Within DFT-PBE, Sr2ZrTiO6 (space group P4/mbm) is found to have an average volume per atom of 13.1 Å³/atom.
In2GaAlO6 (space group P-6m2) (-4.5% biaxial strain in the (0001) plane, other dimensions held) was studied in DFT-PBE, where its ⟨dNN⟩ equals 1.930 Å, its shortest O–neighbor distance in the first coordination shell equals 1.835 Å and its longest O–X distance (X = first-shell neighbor) equals 2.147 Å.
InAl2PAs2 (space group Imm2) (+2.4% biaxial strain in the (010) plane) was studied in DFT-PBE, where its calculated minimum direct band gap equals 0.950 eV.
Li2CoCl4 (space group Cmmm) ((001) biaxial strain, ε = -1.5%) was studied in DFT-PBEsol, where its net magnetic moment μ equals 0.43 μB per atom. In the lab, unstrained Li2CoCl4 (Cmmm) shows a saturation moment per atom of 0.34 μB (powder, in a saturating field, 2.5 K, SQUID magnetisation at 70 kOe).
Within PBE+D3(BJ), B1 CsI is found to have an average electronic part of the relative permittivity of 2.800, a directionally averaged long-wavelength refractive index of 1.673 and an extraordinary minus ordinary refractive index of 0.000. Experimentally, CsI (Pm-3m) has an electronic permittivity of 3.09 (low temperature) and a refractive index of 1.84 (emission peak 420 nm).
Within DFT-PBE, CoRu (space group Cmme) is found to have an average volume per atom of 12.9 Å³/atom.
Within DFT-r2SCAN, Y4AgHg2In (space group R-3m) is found to have a unit-cell edge length a of 5.232 Å, a unit cell dimension c of 25.70 Å, a ρ_calc of 8.008 g/cm³ and a ⟨dNN⟩ of 3.148 Å.
Within DFT-PBEsol, FeF2 (space group P4_2/mnm) (under uniaxial strain of -1% in the [110] direction) (remark: not the ground state) is found to have a calculated Eg of 0.00 eV.
Within DFT-PBEsol, HfSiC2 (space group P6_3mc) is found to have a unit-cell edge length a of 3.280 Å, a unit cell dimension c of 11.11 Å, a ρ_calc of 7.398 g/cm³ and a ⟨dNN⟩ of 1.964 Å.
rock-salt InSe (space group Fm-3m) was studied in PBE+D3(BJ), where its ρ_calc equals 6.472 g/cm³, its ⟨dNN⟩ equals 2.919 Å, its unit-cell edge length a equals 5.837 Å and its shortest In–X distance (X any atom) equals 2.919 Å. As measured, InSe (phase not stated) has a density of 5560 kg/m³.
Within DFT-PBEsol, cubic spinel AgIn5S8 (space group F-43m) ((001) biaxial strain, ε = -1%) is found to have an average volume per atom of 22.4 Å³/atom.
Within DFT-PBE, Ge3Si (space group P-6m2) is found to have a lowest optical phonon frequency at Γ (imaginary shown as negative) of 50.24 cm-1.